r2SCAN meta-GGA gives Ge-II a cell volume per atom of 18.7 Å3/atom. Experiment gives Ge (Fd-3m) a volume of 22.63 Å³/atom (diffraction).

r2SCAN meta-GGA gives HfTa2Nb3C6 (space group P4mm) a cell volume per atom of 11.4 Å3/atom.

GGA-PBEsol predicts that KRb2VO4 (space group I-42m) (at 2.5 GPa) has a cell volume per atom of 18.8 Å3/atom.

GGA-PBEsol gives ordered Cd0.75Mg0.25S0.5Te0.5 (space group P3m1) (at 6 GPa) a cell volume per atom of 26.1 Å3/atom.

r2SCAN meta-GGA gives SrYZn2Ga2 (space group P-3m1) a cell volume per atom of 22.3 Å3/atom.

r2SCAN meta-GGA predicts that Hg3SSe2 (space group Cmc21) has a cell volume per atom of 28.4 Å3/atom.

PET-OMAD-S (machine-learned potential) predicts that Ga2AlAsSe3 (space group Cm) has a cell volume per atom of 24.1 Å3/atom.

HSE06+D3 predicts that AlBr2I (space group P-1) (at 2 GPa) has a cell volume per atom of 31.7 Å3/atom.